Calculated properties

In experiments on BaAg2SnS4 (I222), the volume is 24.78 Å³/atom (diffraction).
Task: estimate the r2SCAN+rVV10 result for BaAg2SnS4 (I222).
Answer: atomic volume 24.7 Å^3/atom

Q: What does r2SCAN meta-GGA give for Ge2TeSe (R-3m)?
A: The atomic volume is 24.4 Å^3/atom.